Simulation summary

Within r²SCAN, the (100) surface of LaRhGe3 (I4mm) (8.9 Å film) is found to have an electron work function of 4.14 eV.

The (010) surface of Ru2Pt (Immm) (7.6 Å film) was studied in GGA-PBE, where its electron work function equals 4.97 eV.

The (110) surface of HfZrC2 (P4/mmm) (4.6 Å film) was studied in r²SCAN (remark: doubtful), where its electron work function equals 2.91 eV.

The (100) surface of O'3-NaNiO2 (C2/m) (7.5 Å film) was studied in GGA-PBEsol, where its electron work function equals 5.28 eV.

Within r²SCAN, the (001) surface of Ta2NbGe4Si2 (C222) (13.4 Å film) is found to have an electron work function of 4.39 eV.

Within LDA, the (100) surface of Cu3Al (Pmmn) (6.3 Å film) is found to have an electron work function of 5.04 eV.

Within PBE+D3(BJ), an isolated sheet of HfSnSe4 (C2/m) (1 layer) is found to have an electron work function of 5.80 eV.

Within r²SCAN, the (100) surface of δ-NbNi3 (6.3 Å film) is found to have an electron work function of 4.73 eV.

Experiment gives ZrSi2 (Cmcm) a work function of 3.9 eV (approximate mid-value of reported values). Within GGA-PBE, the (001) surface of zirconium disilicide (ZrSi2) (Cmcm) (3.7 Å film) is found to have an electron work function of 4.18 eV.

The (100) surface of NiCu2 (Immm) (3.7 Å film) was studied in r²SCAN, where its electron work function equals 4.47 eV.

The (11-20) surface of AuAgAl (R3m) (7.4 Å film) was studied in RPBE, where its electron work function equals 4.30 eV.

Within LDA, a sheet of ScGe2SbS5 (P3m1) (2 layers) (remark: doubtful) is found to have an electron work function of 6.61 eV.

Within r²SCAN, the (100) surface of ZrTa5C6 (C2/m) (14.4 Å film) is found to have an electron work function of 4.05 eV.

The (010) surface of Hf2ZrCN2 (Imm2) (4.6 Å film) was studied in WC, where its electron work function equals 2.25 eV.

A thin film exposing the (001) face of HfVGe (about 7 Å thick (on the ordered crystal's own axes), with Ga for the outermost Ge) was studied in GGA-PBEsol, where its electron work function equals 3.69 eV.

Within PBE+SOC, the (100) surface of PtPdGeSi (Pmn21) (3.6 Å film) is found to have an electron work function of 4.76 eV.

Experimentally, In (I4/mmm) has a work function of 4.12 eV. Within optB88-vdW, the (001) surface of body-centered tetragonal indium (4.6 Å film) is found to have an electron work function of 3.75 eV.

The (001) surface of Ti7C2N5 (C2/m) (13.2 Å film) was studied in RPBE, where its electron work function equals 2.60 eV.

Within GGA-PBEsol, the (001) surface of CoNiGeSi (P21) (4.5 Å film) is found to have an electron work function of 4.68 eV.

Within GGA-PBEsol, the (001) surface of Pt2GeSi (P21/c) (11.0 Å film) is found to have an electron work function of 4.93 eV.

The (001) surface of CrB-type calcium monosilicide (Cmcm) (7.7 Å film) was studied in GGA-PBEsol, where its electron work function equals 3.49 eV.

The (110) surface of ThSi2-type barium digermanide (I41/amd) (6.7 Å film) was studied in GGA-PBEsol, where its electron work function equals 3.19 eV.

Within PBE+D3(BJ), an isolated sheet of TiSSe (P3m1) (4 layers) (remark: doubtful) is found to have an electron work function of 5.53 eV.

The (110) surface of IrCuAl2 (Cmme) (6.5 Å film) was studied in r²SCAN, where its electron work function equals 4.82 eV.